Simulation summary

rhombohedral La2PI (space group R-3m, No. 166)
functional: r2SCAN+rVV10
net magnetic moment: 0.00 μB per atom

trigonal CaCuZnP2 (space group P3m1, No. 156)
functional: r2SCAN
net magnetic moment: 0.00 μB per atom

trigonal Rb2BiS2F (space group P-3m1, No. 164)
functional: r2SCAN+rVV10
calculated least direct gap: 2.41 eV

Li3TaSe4 (space group P-43m)
functional: r2SCAN+rVV10 with independent particles and HSE06's gap, where absorption reaches 1 per μm
remark: by direct transitions alone, 0.37 eV above the indirect gap
photon energy at which absorption reaches 1 per μm: 3.84 eV

tetragonal Nb5Ga3 (space group I4/mcm, No. 140)
functional: r2SCAN
formation energy: -0.41 eV per atom
lab value: formation enthalpy = -0.2747 eV/atom (powder, high-temperature direct synthesis calorimetry)

rhombohedral copper scandium oxide (space group R-3m, No. 166)
functional: HSE06
remark: without LO-TO splitting
highest zone-center phonon frequency: 528 cm⁻¹

orthorhombic HgICl (space group Pmc2_1, No. 26)
functional: r2SCAN with spin-orbit coupling
Rashba coefficient of the conduction edge in r2SCAN: 0.74 eV Å
share of the conduction edge's spins on one axis in r2SCAN: 73 %
overall share of the conduction edge's spins on one axis in r2SCAN: 73 %
valley splitting of the valence edge in r2SCAN: 0.000 meV

Sr4Ga3Al3O12Te (space group P-43n)
functional: r2SCAN, of the electrons alone, at long wavelengths
refractive index: 1.728
birefringence: 0.000